compound & symmetry & system & measured & theory & remark & result \\
\hline
LiIO3 & P63 & - & band gap = 4.0 eV (298 K) & WC & - & calculated band gap 3.65 eV \\
Pb1 Se4 Sr3 & P4/mmm, tetragonal & under biaxial strain of +1% in the (001) plane, other dimensions fixed & - & r²SCAN & without LO-TO splitting & highest zone-center phonon frequency 160 cm⁻¹ \\
Ni2 Sb1 Sn1 & P-6m2, hexagonal & - & - & r²SCAN & - & volume 17.0 Å³ per atom \\
Al1 C3 Ga2 W6 & Cm, monoclinic & - & - & r²SCAN+SOC & - & density of states within about 0.4 eV of the Fermi level 0.565 states/eV per atom; energy of mixing from W2GaC and W2AlC in the R3m structure 2.637 meV/atom \\
Hg1 Se4 Zn3 & P3m1, trigonal & - & - & PET-OMAD-S (machine-learned potential) & - & lowest optical phonon at the zone centre (negative if imaginary) 25.09 cm⁻¹; mean lattice thermal conductivity at 300 K 1.423 W/(m K); lattice thermal conductivity across the c axis at 300 K 1.847 W/(m K); lattice thermal conductivity along the c axis at 300 K 0.574 W/(m K); mean lattice thermal conductivity at 300 K with a single isotope of each element 1.459 W/(m K) \\
Ga1 In1 Li2 Te4 & I-4, tetragonal & at 8 GPa & - & PBEsol & without LO-TO splitting & highest zone-center phonon frequency 504 cm⁻¹ \\
Cd1 Cs2 La2 Se6 Zn1 & Amm2, orthorhombic & at the lattice parameters of Cs2La2ZnCdTe6 & - & ωB97X & - & calculated smallest direct gap 7.202 eV \\
Ga2Te5 & I4/m & -1.2% uniaxial strain along [001] & Ga2Te5 (I4/m): smallest direct gap = 1.36 eV (film, optical absorption corrected for scattering) & TASK & - & calculated band gap 1.75 eV \\
Sc3CoNiZn & I4/mmm & - & - & r²SCAN & - & formation energy -0.38 eV per atom \\
Ir1 Ta2 W1 & Fm-3m, cubic & - & - & rSCAN & - & density of states within about 0.2 eV of the Fermi level 0.646 states/eV per atom; mean Fermi velocity 4.718 10⁵ m/s \\
indium monoselenide & C2/m, monoclinic & - & - & rVV10 & - & lowest optical phonon at the zone centre (negative if imaginary) 35.71 cm⁻¹ \\
Pt1 S2 Se2 Sn1 & P-6m2, hexagonal & - & - & rVV10 & without LO-TO splitting & highest zone-center phonon frequency 277 cm⁻¹ \\
Al2 B1 Ga1 Sb4 & Pm, monoclinic & - & - & LDA & - & volume 25.2 Å³ per atom \\
Ga2 Li1 Ru1 & Fm-3m, cubic & - & - & HSE06 & - & calculated band gap 0.00 eV \\
Cu4 Ga1 La1 & Cmmm, orthorhombic & - & - & PET-OMAD-S (machine-learned potential) & - & bulk modulus 96 GPa \\
Ba1 Bi1 Mg2 Sb1 & P3m1, trigonal & - & - & PBEsol & doubtful & mean electronic relative permittivity 11.90; long-wavelength refractive index (mean over directions) 3.449 \\
silver tricyanomethanide & Ima2, orthorhombic & - & - & HSE06+D3 & - & lowest optical phonon at the zone centre (negative if imaginary) 37.46 cm⁻¹ \\
Cd3 S4 Zn1 & P-4m2, tetragonal & - & - & BLYP & - & volume 26.3 Å³ per atom \\
Al1 Ga1 In2 P4 & P3m1, trigonal & at 2 GPa & - & PBEsol+SOC & - & volume 22.2 Å³ per atom \\
Cu3Sn & I4/mmm & - & - & LDA & - & density of states within about 0.2 eV of the Fermi level 0.226 states/eV per atom; mean Fermi velocity 10.06 10⁵ m/s \\
Hg1 Sc2 Se4 & P-42m, tetragonal & - & - & revTPSS & - & formation energy -1.07 eV per atom \\
Ba3HgN2O & P4/mmm & - & - & r²SCAN & - & calculated smallest direct gap 0.405 eV \\
B1 Ga1 N1 P1 & Pmc21, orthorhombic & -3.6% strain applied along the [100] axis & - & GW (G0W0@r²SCAN) & - & calculated band gap 1.17 eV \\
MgGa2Ge & P4/mmm & - & - & PET-OMAD-S (machine-learned potential) & - & lowest optical phonon at the zone centre (negative if imaginary) 32.14 cm⁻¹ \\
C1 Ta1 V2 & Cmcm, orthorhombic & - & - & PBEsol & - & density of states within about 0.2 eV of the Fermi level 0.442 states/eV per atom; shear modulus (Hill average) 163.1 GPa; Young's modulus (Hill average) 408.4 GPa; Poisson's ratio (Hill average) 0.252; longitudinal speed of sound in a polycrystal 6.820 km/s; transverse speed of sound in a polycrystal 3.927 km/s \\
Au5InP & P4/mmm & - & - & PET-OMat-S (machine-learned potential) & - & bulk modulus 103 GPa \\
B2AsSb & P-4m2 & +3% shear strain between [100] and [001] & - & evGW0@PBEsol & - & calculated smallest direct gap 1.361 eV \\
Al2 N1 P1 & Pmn21, orthorhombic & at 3 GPa & - & PET-MAD-S 1.6 (machine-learned potential) & - & mean lattice thermal conductivity at 300 K 37.94 W/(m K); mean lattice thermal conductivity at 300 K with a single isotope of each element 37.95 W/(m K) \\
lithium niobite & P63/mmc, hexagonal & under biaxial strain of +0.8% in the (11-20) plane & - & r²SCANh & - & calculated smallest direct gap 2.302 eV \\
CaAl2Se4 & Cccm & - & - & TPSS & doubtful: it includes the strain energy of another functional's geometry & formation energy -1.28 eV per atom \\
RuIrAu2 & I-4m2 & - & - & HSE06 & - & elastic Debye temperature 250.4 K \\
Au1 Ga6 La1 & P4/mmm, tetragonal & under biaxial strain of -2% in the (100) plane & - & r²SCAN & - & density of states within about 0.2 eV of the Fermi level 0.236 states/eV per atom; mean in-plane stress, positive in tension -2.945 GPa \\